tetragonal ThOTe in P4/nmm | vdW-DF3-opt2 | lattice parameter a: 4.130 Å | c-axis lattice parameter: 7.564 Å [measured: a = 4.12, c = 7.56 Å (PbFCl type, X-ray diffraction)]
hexagonal Nd3Ni13B2 in P6/mmm | PBE0 | lattice parameter a: 4.998 Å | c-axis lattice parameter: 11.004 Å [measured: a = 5.005, c = 10.904 Å (hexagonal, X-ray diffraction)]
Ba3Ho2P4S16 in Pbcn | PBEsol | lattice parameter a: 18.894 Å | cell parameter along the b axis: 10.179 Å | c-axis lattice parameter: 12.488 Å [measured: a = 19.088, b = 10.248, c = 12.565 Å (293 K, diffraction, on the paper's own axes)]
MoPt2-type VPt2 in Immm | BEEF-vdW | average volume per atom: 15 Å³/atom [measured: volume 14.39 Å³/atom (diffraction)]
xenotime HoPO4 | PBE0 | NAC-corrected ω_max at Γ: 1206 cm⁻¹
chromite (FeCr2O4) | RPBE | bulk modulus B0: 163 GPa [measured: bulk modulus 203.3 GPa (chromite, spinel, single crystal, 298 K, adiabatic)]
orthorhombic Cs4Ge(P2Se6)2 in Pca2_1 | r²SCAN+D4 | average volume per atom: 33 Å³/atom [measured: volume 32.01 Å³/atom (293 K, diffraction)]
monoclinic Ba2V2Te2O11 in P2_1/m | rVV10 | formation energy: -2.3 eV per atom